Calculated properties

We ran PBEsol on HfWNb2C4 (Pmmm, orthorhombic) and found that its volume is 11 Å³/atom.
When NiAl (Pm-3m) is measured, the volume is 11.96 Å³/atom (diffraction). When B2 NiAl (Pm-3m, cubic) is calculated with HISS, the volume is 12 Å³/atom.
When MgPb2Sn2Se5 (Imm2) is calculated with r2SCAN+rVV10+SOC, the volume is 26 Å³/atom.
We ran PET-MAD-S 1.6 (machine-learned potential) on BaAl2C2 (P-3m1, trigonal) and found that its formation energy is -0.1 eV/atom.
We ran r2SCAN on CaAuAs (I41md, tetragonal) (remark: doubtful: it includes the strain energy of another functional's geometry) and found that its energy relative to the P63mc structure is 80.19 meV/atom.
We ran MN12-SX on MgGa2 (Fd-3m) and found that its theoretical band gap is 0.0 eV.
When RbGeSbI6 (P312, trigonal) is calculated with r2SCAN, the density is 4.082 g/cm³, the mean distance to the nearest neighbour is 3.091 Å, the lattice constant a is 7.758 Å, the lattice constant c is 8.126 Å and the mean distance from the Rb site to its 6 nearest neighbours is 3.668 Å.
We ran r2SCAN on β-MgAgSb (P4/nmm, tetragonal) (+2.25% biaxial (100) strain at constant perpendicular cell length) and found that its density of states within about 0.2 eV of the Fermi level is 0.118 states/eV per atom, its energy relative to the unstrained cell is 9.760 meV/atom and its mean in-plane stress, positive in tension is 2.921 GPa.
We ran MACE-MPA-0 (machine-learned potential) on SrPtO3 (Imma, orthorhombic) ((100) plane strained biaxially by -2%) and found that its lowest optical phonon at the zone centre (negative if imaginary) is -76.03 cm⁻¹.
We ran r2SCAN on MgZn2O3 (I4/mmm, tetragonal) ((001) plane strained biaxially by -1.6%) and found that its strain normal to the (001) plane is 1.669 %.
We ran PBEsol on Y2PdZnAl4 (Amm2) and found that its elastic Debye temperature is 420.6 K.
We ran PBEsol on Mg3NBi (Pm-3m) (remark: without LO-TO splitting) and found that its highest zone-center phonon frequency is 415 cm-1.
We ran PBEsol on Sc3AlN4 (Pm-3m, cubic) (remark: without LO-TO splitting) and found that its highest zone-center phonon frequency is 560 cm-1.
When GaBr2I (P-1) (at 6 GPa) is calculated with PET-MAD-S 1.6+D3(BJ) (machine-learned potential), the volume is 27 Å³/atom.
When VWO5 (Amm2, orthorhombic) is calculated with optB86b-vdW+SOC, the net magnetic moment is 0.1 μB/atom.
When In6NP4As (P3m1, trigonal) is calculated with r2SCAN, the volume is 24 Å³/atom.